## Sb2STe2 (space group R3m, #160), +1% biaxial strain in the (0001) plane, other dimensions held
DFT-LDA results
ΔE vs. the undeformed cell: 2.111 meV/atom
mean in-plane stress (negative in compression): 1.180 GPa

## Ag2AlGaSe4 (space group I-4)
r²SCAN results
remark: without LO-TO splitting
top zone-centre optical mode: 349 cm^-1

## ordered In0.25Ga0.75S (space group P3m1, #156)
DFT-LDA results
mean atomic volume: 21.5 Å³/atom

## Pt2SSe3, sheet, -2% biaxial strain in its plane
GGA-PBEsol results
average nearest-neighbour interatomic distance: 2.428 Å
separation of the outermost nuclei along the surface normal: 2.758 Å
shortest center-to-vertex distance in the S coordination polyhedron: 2.372 Å
longest S–neighbour distance in the first coordination sphere: 2.385 Å

## EuAl2Si2 (space group P-3m1, #164), +1.5% uniaxial strain along [0001]
PBE+U results
remark: doubtful
D(E) averaged from about 0.2 eV below to about 0.2 eV above EF: 0.184 states/eV per atom
spin polarization ratio near the Fermi energy: 25.75 %

## 1T-platinum disulfide
rev-vdW-DF2 results
C33: 27.70 GPa
C44: 36.34 GPa
ν (Hill average): 0.197

## HfTaSn2S8, sheet, +0.75% biaxial strain in its plane
DFT-LDA results
vacuum work function: 6.03 eV

## Ag6SiMoO8 (space group R3, #146)
GGA-PBE results
cell length a: 9.316 Å
length of lattice vector c: 10.10 Å
mass density: 5.902 g/cm^3
average nearest-neighbour interatomic distance: 1.895 Å
shortest center-to-vertex distance in the O coordination polyhedron: 1.663 Å
longest O–neighbour distance in the first coordination sphere: 1.805 Å

## ilmenite-type manganese titanate
GGA-PBE results
calculated Eg^dir: 1.386 eV

## Si5C4Ge (space group Cm), +1% uniaxial strain along [100], other dimensions held
GGA-PBEsol results
D(E) averaged from about 0.2 eV below to about 0.2 eV above EF: 0.110 states/eV per atom
ΔE vs. the undeformed cell: 1.165 meV/atom
longitudinal stress in uniaxial tension (+) or compression (−): 3.698 GPa

## Ga2PAs (space group P-4m2)
r²SCAN results
remark: without LO-TO splitting
top zone-centre optical mode: 366 cm^-1

## Hf4Zr3N7 (space group R-3m), +1% uniaxial strain along [0001]
MACE-MPA-0 (machine-learned potential) results
ΔE vs. the undeformed cell: 0.983 meV/atom
longitudinal stress in uniaxial tension (+) or compression (−): 2.641 GPa

## ordered ZnS0.5Te0.5 (space group P3m1, #156)
DFT-LDA results
remark: without LO-TO splitting
top zone-centre optical mode: 312 cm^-1

## Nb2CIn MAX phase
LAK results
D(E) averaged from about 0.2 eV below to about 0.2 eV above EF: 0.430 states/eV per atom

## PtFe (space group R-3m, #166)
SevenNet-l3i5 (machine-learned potential) results
remark: not the ground state
formation energy: 0.14 eV atom⁻¹
experiment: PtFe (P4/mmm): formation enthalpy -46 kJ/mol (high-temperature direct synthesis calorimetry)

## zinc-blende HgSe (space group F-43m), -1.2% biaxial strain in the (111) plane
Stillinger-Weber (force field) results
lowest Γ-point phonon frequency excluding acoustic modes (imaginary reported as negative): 218.4 cm^-1